Calculated properties

Bi₂WO₆ (BWO) (C2/m), -4.5% uniaxial strain along [010]; r2SCAN meta-GGA; cell volume per atom 13.8 Å^3/atom; vs measured: unstrained Bi2WO6 (C2/m): volume 14.40 Å³/atom (diffraction)
CaSO₄ (calcium sulphate) (I4₁/a); DFT (PBEsol); cell volume per atom 11.3 Å^3/atom; vs measured: CaSO4 (Cmcm): volume 12.73 Å³/atom (diffraction)
KHgF3 (Pm-3m); PET-MAD-S 1.6 (machine-learned potential); cell volume per atom 18.4 Å^3/atom; vs measured: KHgF3 (Cmmm): volume 17.15 Å³/atom (diffraction)
tungsten chromium oxide WCrO₆ (P4/nmm); DFT (PBEsol); cell volume per atom 13.9 Å^3/atom
Co4AgRu5 (P4/mmm); SevenNet-0 (machine-learned potential); cell volume per atom 12.9 Å^3/atom
intermetallic V₂Re₇ (P-3m1); r²SCAN+SOC; cell volume per atom 14.4 Å^3/atom
intermetallic Cd₅MnPt₆ (Immm); DFT (PBEsol); cell volume per atom 16.3 Å^3/atom
nickel oxide Ni₃O₈ (R-3); r2SCAN meta-GGA; cell volume per atom 9.1 Å^3/atom
Pb5CdSe3Te3 (P3m1); HSE06 hybrid DFT; cell volume per atom 30.6 Å^3/atom
FeRhPdMn (I-4m2), at 9 GPa; r2SCAN meta-GGA (remark: doubtful: it relaxed to a cell whose proportions differ from the given one's by over 8%); cell volume per atom 13.3 Å^3/atom
ordered Sr₂.₅Ca₀.₅Cd₂ (P4/mmm); r2SCAN meta-GGA; cell volume per atom 36.1 Å^3/atom
ordered BaCoSi₀.₂₅Ge₀.₇₅ (I4mm); PET-OMAD-S (machine-learned potential); cell volume per atom 26.2 Å^3/atom
lanthanum iron carbide LaFeC₂ (Cc); r2SCAN meta-GGA; cell volume per atom 13.9 Å^3/atom
tetragonal SRO (I4/mcm); r2SCAN meta-GGA; cell volume per atom 12.2 Å^3/atom; vs measured: SrRuO3 (Pnma): volume 12.08 Å³/atom (diffraction)
ordered CdS₀.₂₅Se₀.₅Te₀.₂₅ (P-4m2), -0.5% uniaxial strain along [001]; DFT (PBEsol); cell volume per atom 28.7 Å^3/atom
MgSc₂SiSe₆ (R-3); SevenNet-0 (machine-learned potential); cell volume per atom 23.0 Å^3/atom
copper cadmium tin telluride Cu₂CdSnTe₄ (Pmm2); DFT (PBEsol); cell volume per atom 29.4 Å^3/atom
intermetallic FeCo₅Li₂ (I4/mmm), -0.8% uniaxial strain along [100]; PET-OMat-S (machine-learned potential); cell volume per atom 11.0 Å^3/atom
Ga3Al5PAs7 (R3m), at 1.5 GPa; DFT (PBEsol); cell volume per atom 22.1 Å^3/atom
intermetallic VAg₈ (I4/mmm), spins alternating (101) planes; DFT (PBEsol); cell volume per atom 16.6 Å^3/atom
CH₃N₃O₂Se (P-1), at 2 GPa; rVV10; cell volume per atom 10.8 Å^3/atom
TaTiSi2 (R-3m); DFT (PBEsol); cell volume per atom 16.3 Å^3/atom
Sc₆TeO₁₂ (R-3); r2SCAN meta-GGA; cell volume per atom 11.4 Å^3/atom
iron aluminum boride Fe₃Al₂B₂ (Cmmm); DFT (PBEsol); cell volume per atom 9.6 Å^3/atom